compound  symmetry  system  theory  remark  result  experimental value
Ag3Ni3Sn2  Pmm2  -  GGA-PBE  -  density of states N(E) averaged over approximately E_F ± 0.2 eV 0.613 states/eV per atom  -
D1a Ni4W  -  -  r²SCAN  -  density of states N(E) averaged over approximately E_F ± 0.2 eV 0.846 states/eV per atom  -
Cu2NiSn  Amm2  +2% biaxial strain in the (001) plane  GGA-PBE  -  density of states N(E) averaged over approximately E_F ± 0.2 eV 0.431 states/eV per atom  -
HCoO2  Pnnm  -  r²SCAN  -  density 5.637 g/cm3; mean nearest-neighbor separation 1.369 Å; lattice parameter a 4.115 Å; b 4.634 Å; lattice constant c 2.840 Å; mean Co-site bond distance (CN = 6) 1.908 Å  HCoO2 (heterogenite, R-3m): density 4.931 g/cm³ (calculated from X-ray cell)
inverse spinel Co2O4Sn  Imma  -  GGA-PBE  not the ground state  largest single-site spin moment (m_max) 2.506 Bohr magnetons  Co2O4Sn (alloy, Fd-3m): ordered moment 1.97 μB (for Co, 1.6 K, neutron powder diffraction)
ZnSnO3  R32  -  GGA-PBEsol  doubtful: it includes the strain energy of another functional's geometry  formation energy -1.63 eV per atom  -
SrHfSe3  P4mm  -  GGA-PBEsol  -  volume per atom 28.0 Å^3/atom  -
Al2Ge2La  P-3m1  +0.75% biaxial strain in the (0001) plane  GGA-PBE  -  volume per atom 23.2 Å^3/atom  unstrained Al2Ge2La (P-3m1): volume 22.43 Å³/atom (diffraction)